Computed values

Compound	Space group	Case	expt.	Theory	Remark	Result
ZrSb2O6F2	P-3m1	-	-	M06	-	calculated minimum direct band gap 4.928 eV
In3SbP2As2	Amm2	at the lattice parameters of In3GaP2As2	-	PBEsol	without LO-TO splitting	highest Γ-point phonon frequency 339 1/cm
Ti2ZnGa	I4/mmm	-	-	PBEsol	-	electron-phonon resistivity at 300 K 24 μΩ·cm
Si5C	Cm	-	-	r2SCAN+SOC	-	cell volume per atom 17 Å^3/atom
MgZn3O4	Cmmm	-	-	PET-OMat-S (machine-learned potential)	-	mean κ_lat (T = 300 K) 5.729 W/mK; Tr(κL)/3 at 300 K with zero isotopic mass variance 5.778 W/mK
Cd3ZnSe4	Amm2	applied [010]–[100] shear of +1.2%	-	LDA	-	E_strain 0.129 meV per atom; τ_shear 0.130 GPa
cubic BaFeO3	-	+1.2% (111) biaxial strain	-	PBEsol+DMFT	-	maximum PM-phase persistent d-shell moment 3.834 μ_B; largest instantaneous d-electron local moment 3.987 μ_B
Na3Sr3P2Sb	P-62m	-	-	vdW-DF2	-	cell volume per atom 29 Å^3/atom
CuSnS3	R-3	ε_[0001] = -1.5%, uniaxial	-	rVV10	-	lowest optical phonon frequency at Γ (imaginary shown as negative) 54.68 1/cm
SrSe2	C2/c	-	-	LDA	-	calculated minimum direct band gap 0.314 eV
Cu2Al3	P-3m1	-	-	RPA@r2SCAN	-	formation energy -0.2 eV atom⁻¹
MoSi2-type Ti2Pd	I4/mmm	-	volume 16.00 Å³/atom (diffraction)	r2SCAN-L	-	cell volume per atom 16 Å^3/atom